PBE0 run on ZrSi2N4 (space group Pm, #6) finished: theoretical VBM–CBM gap = 3.99 eV
r²SCAN run on WMoRuB2 (space group Cmmm, #65) finished: theoretical VBM–CBM gap = 0.00 eV
PBEsol run on Bi2Te3 (space group R-3m), -0.75% biaxial strain in the (0001) plane finished: theoretical VBM–CBM gap = 0.23 eV; vs measured: unstrained Bi2Te3 (tellurobismuthite, R-3m): band gap = 0.15 eV
SCAN run on Ga4P2AsSb (space group Cm, #8), lattice fixed to that of In4P2AsSb finished: theoretical VBM–CBM gap = 0.00 eV
HSE06 run on bromargyrite (silver monobromide) finished: theoretical VBM–CBM gap = 1.85 eV; vs measured: band gap = 2.6 eV
HSE06@PBE run on Ba4InNbO8 (space group C2/m, #12), under biaxial strain of +3% in the (100) plane finished: theoretical VBM–CBM gap = 4.26 eV
HSE06@PBE run on InGaS2 (space group P-6m2, #187), under biaxial strain of +1.5% in the (0001) plane finished: theoretical VBM–CBM gap = 1.50 eV
PBEsol run on Sr3ZrSn2O9 (space group P4/mmm) finished: theoretical VBM–CBM gap = 1.92 eV
LAK run on L12 Pt3Cd finished: theoretical VBM–CBM gap = 0.00 eV
r²SCAN run on PtFe (space group I4_1/amd, #141) finished: theoretical VBM–CBM gap = 0.00 eV; vs measured: PtFe (P4/mmm): band gap = 0 eV (metallic, no gap)
HSE06@PBE run on Lu2CdSe4 (space group Fd-3m, #227), under biaxial strain of +0.5% in the (110) plane finished: theoretical VBM–CBM gap = 1.45 eV
HSE06 run on Y3TaO7 (space group C2221), +3.38% shear strain between [010] and [001] finished: theoretical VBM–CBM gap = 5.07 eV
HSE06 run on CdZnSe2 (space group P-3m1, #164), lattice fixed to that of CdZnTe2 finished: theoretical VBM–CBM gap = 2.01 eV; vs measured: unstrained CdZnSe2 (alloy, F-43m): band gap = 2.1 eV (experimental value quoted from Adachi's 2009 compilation)
r²SCAN+rVV10 run on willemite-II Si3N4 (space group I-43d), +3% biaxial strain in the (001) plane, other dimensions held finished: theoretical VBM–CBM gap = 4.45 eV; vs measured: unstrained Si3N4 (amorphous): band gap = 5.0 eV (stoichiometric)
LDA run on PbZn5S3Se3 (space group Cm, #8) finished: theoretical VBM–CBM gap = 0.77 eV
HSE06+D3(BJ) run on alpha-Al2O3 (space group R-3c) finished: theoretical VBM–CBM gap = 7.99 eV; vs measured: band gap = 8.8 eV (α (sapphire))
WC run on wurtzite MgTe (space group P63mc), -1% biaxial strain in the (11-20) plane finished: theoretical VBM–CBM gap = 2.37 eV; vs measured: unstrained MgTe (β, wurtzite, P63mc): band gap = 3.49 eV (direct)
HSE06@PBE run on y-YPS finished: theoretical VBM–CBM gap = 7.07 eV
PBEsol run on K3TaO8 (space group I-42m) finished: theoretical VBM–CBM gap = 3.16 eV
HSE06@PBE run on α-cristobalite-like carbon dioxide finished: theoretical VBM–CBM gap = 9.02 eV
HSE06@PBE run on SnGeSeTe (space group Pm, #6) finished: theoretical VBM–CBM gap = 0.76 eV
GFN1-xTB (tight binding) run on GeC3Si6 (space group Cm, #8), under biaxial strain of +2% in the (001) plane finished: theoretical VBM–CBM gap = 0.00 eV
HSE06@PBE run on HfZrGe2O8 (space group I-4, #82), uniaxial [110] strain of -0.5% finished: theoretical VBM–CBM gap = 5.90 eV
HSE06 run on Ge2ZrTiO6 (space group I4mm, #107) finished: theoretical VBM–CBM gap = 2.73 eV